r2SCAN with the gap of HSE06, with independent particles gives Cd₃Ga₂P₄S₄Si₂ (P-4) a film's extinction coefficient k at 633 nm of 0.00 and a film's refractive index n at 633 nm of 2.79.
HSE06 predicts that BrCs₃S₄SiSr (P2₁/c) has a calculated band gap of 3.99 eV.
r2SCAN+rVV10 gives mercury molybdenum selenide (HgMo₃Se₆) (C2/m) a bulk modulus of 41 GPa.
r²SCAN gives magnesium tungsten oxide (MgWO₄) (Cmmm) a bulk modulus of 155 GPa. As measured, MgWO4 (wolframite, P2/c) has a bulk modulus of 160 GPa (powder, high-pressure x-ray diffraction).
a constant relaxation time in r2SCAN with spin-orbit coupling predicts that CuScTe₄Tl₂Zn (R3m) (temperature: 600) has a Seebeck coefficient without doping at 600 K of 72 μV/K.
r²SCAN predicts that ordered Ga₀.₅Al₀.₅Sb (P-4m2) has a volume of 29.2 Å³ per atom.
r²SCAN gives a (001)-oriented surface of orthorhombic Bi₄O₁₂Ti₃ (Aea2) a surface energy of 0.85 J/m².
AMSET without the carriers' screening of phonons (r2SCAN's bands fitted to HSE06's, with spin-orbit coupling) gives Ag2CuTaTe4 (P-42m) (temperature: 600, bands: hse06, carriers: holes, doping: 19) a Seebeck coefficient with 10¹⁹ holes per cm³ at 600 K by AMSET of 399 μV/K, a peak power factor with holes at 600 K by AMSET of 22.5 μW/(cm K²), a peak power factor with holes at 600 K by AMSET along the best axis of 24.4 μW/(cm K²), a ratio of the best axis's peak power factor with holes at 600 K by AMSET to the worst axis's at that doping of 1.3 and a peak figure of merit with holes at 600 K for an assumed lattice of 0.83.
Ziman's formula (on r2SCAN's electron-phonon coupling, with PBEsol's spin-orbit correction) gives Cu4TeS3 (I-42m) (spin-orbit: if heavy) a rise of the phonon-limited resistivity with temperature at 300 K in r2SCAN, with any correction for spin-orbit coupling of 0.359 % per K.
HSE06 gives ordered Zr₀.₂₅Ti₀.₇₅O₂ (C222) (remark: without LO-TO splitting) a top optical phonon of 849 cm⁻¹.
r2SCAN+rVV10 predicts that F₁₂NiP₄ (I-43m) has a bulk modulus of 7 GPa.
r²SCAN predicts that a (210)-oriented surface of intermetallic TaNb₆Al (Pm-3) has a surface energy of 2.41 J/m².